First-principles data

## PbHfSi2O7 in C2, No. 5
r2SCAN meta-GGA results
field gradient Vzz (Pb): 29.5 ×10²¹ V/m²
field gradient's asymmetry (Pb): 0.16
field gradient Vzz (Hf): -14.7 ×10²¹ V/m²
field gradient's asymmetry (Hf): 0.33
quadrupole coupling size (Hf): 1201 MHz
highest NQR line (Hf): 255 MHz

## Sc4In3Sn in Pmma, No. 51
r2SCAN meta-GGA results
field gradient Vzz (Sn): -17.3 ×10²¹ V/m²
field gradient's asymmetry (Sn): 0.50

## Ge3Sb2O9 in P6_3/m, No. 176
r2SCAN+rVV10 results
field gradient Vzz (Ge): 5.19 ×10²¹ V/m²
field gradient's asymmetry (Ge): 0.35
quadrupole coupling size (Ge): 24.6 MHz
highest NQR line (Ge): 4.06 MHz
field gradient Vzz (Sb): -40.2 ×10²¹ V/m²
field gradient's asymmetry (Sb): 0.00

## BaF4 in R-3m, No. 166
r2SCAN meta-GGA results
field gradient Vzz (Ba): -1.95 ×10²¹ V/m²
field gradient's asymmetry (Ba): 0.00
quadrupole coupling size (Ba): 11.1 MHz
highest NQR line (Ba): 5.55 MHz

## Ni2TiSn in P6_3/mmc, No. 194
r2SCAN meta-GGA results
field gradient Vzz (Ni): -1.72 ×10²¹ V/m²
field gradient's asymmetry (Ni): 0.00
quadrupole coupling size (Ni): 6.75 MHz
highest NQR line (Ni): 3.38 MHz
field gradient Vzz (Ti): -3.78 ×10²¹ V/m²
field gradient's asymmetry (Ti): 0.00

## CsLaTe3O8 in P-1
r2SCAN meta-GGA results
field gradient Vzz (Cs): -7.88 ×10²¹ V/m²
field gradient's asymmetry (Cs): 0.07
quadrupole coupling size (Cs): 0.653 MHz
highest NQR line (Cs): 0.140 MHz

## Nb5Al2Sb in I4/mcm
r2SCAN meta-GGA results
field gradient Vzz (Al): 0.91 ×10²¹ V/m²
field gradient's asymmetry (Al): 0.52
quadrupole coupling size (Al): 3.22 MHz
highest NQR line (Al): 0.923 MHz
field gradient Vzz (Sb): 7.57 ×10²¹ V/m²
field gradient's asymmetry (Sb): 0.00

## Mg2RhPt in P4/mmm, No. 123
r2SCAN meta-GGA results
field gradient Vzz (Mg): -0.12 ×10²¹ V/m²
field gradient's asymmetry (Mg): 0.23
quadrupole coupling size (Mg): 0.575 MHz
highest NQR line (Mg): 0.171 MHz
field gradient Vzz (Rh): -0.97 ×10²¹ V/m²
field gradient's asymmetry (Rh): 0.00

## triphylite (LiFePO4)
r2SCAN+U results
field gradient Vzz (Li): -0.082 ×10²¹ V/m²
field gradient's asymmetry (Li): 0.98
quadrupole coupling size (Li): 0.079 MHz
highest NQR line (Li): 0.046 MHz
field gradient Vzz (Fe): 16.9 ×10²¹ V/m²
field gradient's asymmetry (Fe): 0.42
experiment: field gradient asymmetry 0.77 (for Fe, at 4.2 K, by Mössbauer spectroscopy, on a powder)

## Sb2OSe2 in Cmc21
r2SCAN meta-GGA results
field gradient Vzz (O): -9.91 ×10²¹ V/m²
field gradient's asymmetry (O): 0.26
quadrupole coupling size (O): 6.13 MHz
highest NQR line (O): 1.81 MHz

## YAg2SnSe4 in P2/m
r2SCAN meta-GGA results
field gradient Vzz (Y): 1.49 ×10²¹ V/m²
field gradient's asymmetry (Y): 0.48
field gradient Vzz (Sn): 1.05 ×10²¹ V/m²
field gradient's asymmetry (Sn): 0.97

## RbPbBiBr6 in P-31c, No. 163
r2SCAN+rVV10 results
field gradient Vzz (Rb): 0.35 ×10²¹ V/m²
field gradient's asymmetry (Rb): 0.00
quadrupole coupling size (Rb): 1.13 MHz
highest NQR line (Rb): 0.564 MHz
field gradient Vzz (Pb): 2.10 ×10²¹ V/m²
field gradient's asymmetry (Pb): 0.00